Simulation summary

1. In2ZnSiN4 (Pm): DFT (r2SCAN) cell volume per atom 13.1 A^3/atom
2. orthorhombic Hf2ZrGa3Al6 (Fmmm, no. 69), external pressure of 6 GPa: rMS-RPBEl cell volume per atom 16.5 A^3/atom
3. NaBaBi (P4/nmm): vdW-DF3-opt2 cell volume per atom 36.5 A^3/atom [expt.: NaBaBi (P-62m): volume 36.16 Å³/atom (diffraction)]
4. orthorhombic Mg2AlNO2 (Cmc21, no. 36): MS1 cell volume per atom 11.5 A^3/atom
5. cubic ordered Ta0.25Nb0.75C (Pm-3m, no. 221): SCAN+rVV10 cell volume per atom 11.1 A^3/atom
6. trigonal NbHfC (P3m1, no. 156): DFT (r2SCAN) cell volume per atom 15.1 A^3/atom
7. tetragonal SrLa2Ag (P4mm, no. 99): PET-OMat-S (machine-learned potential) cell volume per atom 35.3 A^3/atom
8. orthorhombic ScCoZn (Imma, no. 74): DFT-PBEsol cell volume per atom 14.3 A^3/atom